Calculated properties

AlCu2GaS2Se2 (space group No. 1)
functional: PET-OMat-S (machine-learned potential)
polycrystalline shear wave velocity: 2.642 km/s
elastic Debye temperature θD: 320.9 K

Ag2CuTe4V (space group No. 111)
functional: LDA
polycrystalline shear wave velocity: 1.445 km/s
elastic Debye temperature θD: 160.3 K

AgInTe2 (space group R3m)
functional: r2SCAN
polycrystalline shear wave velocity: 1.397 km/s
elastic Debye temperature θD: 144.3 K
experiment: AgInTe2 (I-42d): transverse speed of sound = 1.5 km/s (at room temperature, by ultrasonic pulse-echo, on a polycrystal); AgInTe2 (chalcopyrite, I-42d): Debye temperature = 156 K (calorimetric, 0 K value, low-temperature specific heat)

As2GeSb2SiZn2 (space group No. 5)
functional: MACE-MPA-0 (machine-learned potential)
polycrystalline shear wave velocity: 2.087 km/s
elastic Debye temperature θD: 235.7 K

AlLaOTe2 (space group No. 29)
functional: r2SCAN
polycrystalline shear wave velocity: 2.233 km/s
elastic Debye temperature θD: 250.6 K

BiBr5IInNa2 (space group No. 1)
functional: r2SCAN
polycrystalline shear wave velocity: 1.107 km/s
elastic Debye temperature θD: 113.0 K

Si3GeO8 (space group C2)
functional: r2SCAN
polycrystalline shear wave velocity: 3.595 km/s
elastic Debye temperature θD: 472.8 K

KRb3SeTe (space group No. 160)
functional: MACE-MPA-0 (machine-learned potential)
polycrystalline shear wave velocity: 1.577 km/s
elastic Debye temperature θD: 144.6 K

AsB4PSb2 (space group No. 160)
functional: PBEsol
polycrystalline shear wave velocity: 4.414 km/s
elastic Debye temperature θD: 584.6 K

Br3ClN4Th4 (space group No. 107)
functional: PET-MAD-S 1.6 (machine-learned potential)
polycrystalline shear wave velocity: 2.198 km/s
elastic Debye temperature θD: 261.4 K

CoIr3W2 (space group No. 166)
functional: PBEsol
remark: not the ground state
polycrystalline shear wave velocity: 2.848 km/s
elastic Debye temperature θD: 390.1 K

CrHf2N6TiZr2 (space group No. 5)
functional: PET-OMat-S (machine-learned potential)
remark: not the ground state
polycrystalline shear wave velocity: 3.688 km/s
elastic Debye temperature θD: 547.6 K

Y3BiSe4F4 (space group P3m1)
functional: HSE06+D3(BJ)
polycrystalline shear wave velocity: 2.584 km/s
elastic Debye temperature θD: 323.7 K

zinc diphosphide (ZnP2) (space group No. 33)
functional: LDA
polycrystalline shear wave velocity: 3.583 km/s
elastic Debye temperature θD: 444.9 K
experiment: ZnP2 (α, P41212): Debye temperature = 465 K

AgLi2PS2Se2 (space group No. 42)
functional: SevenNet-0 (machine-learned potential)
polycrystalline shear wave velocity: 1.483 km/s
elastic Debye temperature θD: 176.4 K

BrI2InPb (space group No. 8)
functional: PBEsol
polycrystalline shear wave velocity: 1.018 km/s
elastic Debye temperature θD: 99.52 K

BaCa2Sn2Sr (space group No. 31)
functional: PET-MAD-S 1.6 (machine-learned potential)
polycrystalline shear wave velocity: 2.090 km/s
elastic Debye temperature θD: 208.3 K

CdHgZn2Te4 (space group Amm2)
functional: PBEsol
polycrystalline shear wave velocity: 1.685 km/s
elastic Debye temperature θD: 179.0 K

Al3GaIn2Sb6 (space group No. 115)
functional: PBEsol
polycrystalline shear wave velocity: 2.287 km/s
elastic Debye temperature θD: 242.0 K

GaIn5P6 (space group No. 157)
functional: PBEsol
polycrystalline shear wave velocity: 2.700 km/s
elastic Debye temperature θD: 309.0 K

SrNiAuZn2 (space group Cmcm)
functional: BEEF-vdW
polycrystalline shear wave velocity: 1.533 km/s
elastic Debye temperature θD: 187.1 K

CoRh4 (space group No. 87)
functional: PBEsol
polycrystalline shear wave velocity: 3.586 km/s
elastic Debye temperature θD: 505.2 K

HgO6Pb2Zn (space group No. 146)
functional: MACE-MPA-0 (machine-learned potential)
polycrystalline shear wave velocity: 2.187 km/s
elastic Debye temperature θD: 304.4 K

Si7Ge5P16 (space group P1)
functional: PET-MAD-S 1.6 (machine-learned potential)
polycrystalline shear wave velocity: 3.406 km/s
elastic Debye temperature θD: 406.6 K